Computed values

Within SevenNet-l3i5+D3(BJ) (machine-learned potential), SnTiS$_{4}$ [P$\bar{3}$m1, #164] is found to have an elastic stiffness constant C$_{44}$ of 15.60 GPa and a Poisson's ratio (Voigt–Reuss–Hill average) of 0.254. Within PBE0, BaCO$_{3}$ [R32, #155] is found to have a calculated E$_{g}$^dir of 6.902 eV. YScO$_{3}$ [P6$_{3}$/mmc, #194] (-0.8% [1$\bar{1}$00] uniaxial strain) was studied in DFT-PBE, where its cell volume per atom equals 13.7 Å³ per atom. Within PET-OMAD-S (machine-learned potential), Na$_{2}$Ca$_{3}$Te$_{4}$ [P$\bar{4}$3m, #215] is found to have a cell volume per atom of 40.6 Å³ per atom. A sheet of C (-1% biaxial strain in its plane) was studied in DFT-HSE06 (remark: doubtful), where its vacuum work function equals 4.17 eV. Within r2SCAN+SOC, In2Ga2NAs3 [R3m] (remark: doubtful: it includes the strain energy of another functional's geometry) is found to have a formation energy of -0.22 eV/atom. Cu$_{4}$In$_{3}$AlO$_{8}$ [C2/m, #12] ((001) plane strained biaxially by +1.5%) was studied in DFT-PBEsol, where its longest center-to-vertex distance in the Cu coordination polyhedron equals 1.882 Å and its strain perpendicular to the (001) plane equals -1.496 %. Within DFT-PBE, La$_{2}$Mn$_{5}$C$_{4}$ [Fmmm, #69] is found to have a largest local magnetic moment (spin contribution) of 1.840 Bohr magnetons. Hf$_{2}$TiC$_{3}$ [P$\bar{3}$m1, #164] was studied in PET-MAD-S 1.6 (machine-learned potential), where its formation energy equals -1.08 eV/atom. Within DFT-HSE06, a 2D sheet of MoSe$_{2}$ (in-plane strain: +1.5%, biaxial) is found to have a calculated E$_{g}$^dir of 1.722 eV. Within PET-OMat-S+D3(BJ) (machine-learned potential), ordered Ga$_{0.5}$Al$_{0.5}$Sb [Cm, #8] (-1.5% [010] uniaxial strain) is found to have an E$_{strain}$ of 1.719 meV/atom and a uniaxial stress σ (positive in tension) of -1.249 GPa. Within GFN1-xTB (tight binding), Al3PAs2 [Imm2] is found to have an incompressibility of 68 GPa. Within PET-OMAD-S (machine-learned potential), Si$_{2}$CGe [Cm, #8] (-2.4% [100] uniaxial strain) is found to have an E$_{strain}$ of 5.692 meV/atom and a uniaxial stress σ (positive in tension) of -4.936 GPa. DyTiSi [P4/nmm] was studied in DFT-r2SCAN, where its electronic density of states near the Fermi level (within about 0.2 eV) equals 2.441 states/eV per atom, its spin polarization P close to the Fermi level equals -64.08 % and its largest local magnetic moment (spin contribution) equals 4.919 Bohr magnetons. As measured, it has an ordered moment of 9.4 μB (for Dy, 2 K, neutron powder diffraction). Within r2SCAN+rVV10, BN [P$\bar{6}$m2, #187] ((0001) plane strained biaxially by -2.4%) is found to have a calculated E$_{g}$^dir of 5.302 eV. As measured, BN (hexagonal (h-BN), P63/mmc) has a smallest direct gap of 6.4 eV (film, 300 K, photocurrent spectroscopy). SnSSe [R3m] (on the lattice of WSSe) was studied in vdW-DF-C09, where its electronic density of states near the Fermi level (within about 0.2 eV) equals 0.635 states/eV per atom and its Fermi velocity averaged over the Fermi surface equals 7.390 10⁵ m/s.